Calculated properties

Crystal, Space group, Case, Functional, Theoretical band gap Eg [eV], measured
olivine-type MgAl2S4, -, "under biaxial strain of +2.25% in the (010) plane, other dimensions fixed", HSE06@PBE, 3.95, "unstrained MgAl2S4 (Pnma): band gap = 4.33 eV (single crystal, 13 K, optical absorption)"
Sn3SO6, -, sheet, GLLB-SC, 3.80, -
trigonal ordered Na0.5Li0.5AuTe, "P-3m1, #164", -, revTPSS, 0.00, -
rock-salt YAs, Fm-3m, at 3 GPa, PBEsol, 0.00, -